Calculated properties

Q: What does r2SCAN meta-GGA give for SrPb [P4/mmm, #123]?
A: The volume is 34 Å³ per atom.
Experiment gives SrPb (Cmcm) a volume of 35.66 Å³/atom (diffraction).

Task: estimate the SCAN result for rhombohedral LaAlO3 [R-3c].
Answer: volume 11 Å³ per atom
In experiments on it, the volume is 10.85 Å³/atom (diffraction).

Q: What does DFT-LDA give for ScAu2Al [Fm-3m]?
A: The volume is 17 Å³ per atom.

Q: What does LAK give for periclase (MgO) ((111) in-plane biaxial strain of -3.6%)?
A: The volume is 9 Å³ per atom.
In experiments on unstrained MgO (Fm-3m), the volume is 9.34 Å³/atom (300 K, diffraction).

Q: What does PET-OMat-S (machine-learned potential) give for alpha-LiMgP?
A: The volume is 18 Å³ per atom.

Task: estimate the PET-OMat-S (machine-learned potential) result for 2H-CuInO2 [P63/mmc, #194].
Answer: volume 14 Å³ per atom
Measurements on CuInO2 (R-3m) find a volume of 13.60 Å³/atom (diffraction).

Task: estimate the SevenNet-0 (machine-learned potential) result for ZrRuPtSi2 [I-4m2, #119].
Answer: volume 16 Å³ per atom

Q: What does revTPSS give for half-Heusler MgPdSb?
A: The volume is 21 Å³ per atom.

Task: estimate the PBE+D3(BJ) result for CdCl2 [R-3m, #166].
Answer: volume 25 Å³ per atom
When it is measured, the volume is 24.94 Å³/atom (diffraction).

Q: What does DFT (PBEsol) give for KSnAs [P63mc, #186]?
A: The volume is 31 Å³ per atom.
Experiment gives it a volume of 31.21 Å³/atom (diffraction).

Task: estimate the vdW-DF2 result for L12 AuCu3 (at p = 4 GPa).
Answer: volume 15 Å³ per atom
When AuCu3 (Pm-3m) at ambient pressure is measured, the volume is 13.08 Å³/atom (diffraction).

Q: What does DFT-LDA give for BaHgO2 [R-3m]?
A: The volume is 22 Å³ per atom.
Measurements on BaHgO2 (P6322) find a volume of 20.59 Å³/atom (diffraction).